Computed values

At the GGA-PBE level, PbSnBi₂ (space group P3m1) ((0001) plane strained biaxially by +1.5%) shows a cell volume per atom of 39 Å^3/atom.

According to MACE-MPA-0 (machine-learned potential), MgHgIn₄S₈ (space group F4̄3m) has a cell volume per atom of 23 Å^3/atom.

According to GGA-PBE, Y4ZrNi25 (space group Cmmm) has a cell volume per atom of 13 Å^3/atom.

At the GGA-PBEsol level, Zn₂SnGeO₆ (space group R3) ((101̄0) plane strained biaxially by -0.75%) shows a cell volume per atom of 10 Å^3/atom.

According to MACE-MPA-0 (machine-learned potential), Y₃ScO₆ (space group P3m1) has a cell volume per atom of 13 Å^3/atom.

At the GGA-PBE level, Rb2S3 (space group Cmc21) (+1% biaxial strain in the (100) plane) shows a cell volume per atom of 33 Å^3/atom. In experiments on unstrained Rb2S3 (Cmc21), the volume is 30.28 Å³/atom (diffraction).

According to r²SCAN, In₄Ga₃PAs₆ (space group R3m) (-1.5% uniaxial deformation along [0001]) has a cell volume per atom of 25 Å^3/atom.

According to GGA-PBEsol, Ge₂SnN₄ (space group Cc) has a cell volume per atom of 12 Å^3/atom.

At the PET-OMat-S (machine-learned potential) level, HfSiO₄ (space group Cmmm) (+1.5% uniaxial deformation along [001]) shows a cell volume per atom of 10 Å^3/atom. Measurements on unstrained HfSiO4 (I41/amd) find a volume of 10.73 Å³/atom (diffraction).

At the PET-OMat-S (machine-learned potential) level, Ru₄Mo₃ (space group R3̄m) shows a cell volume per atom of 15 Å^3/atom.

According to GGA-PBE, cubic CsGeBr3 (space group Pm-3m) has a cell volume per atom of 36 Å^3/atom.

At the GGA-PBE level, TiCu (space group P6₃/mmc) shows a cell volume per atom of 16 Å^3/atom. Experiment gives TiCu (P4/mmm) a volume of 14.08 Å³/atom (diffraction).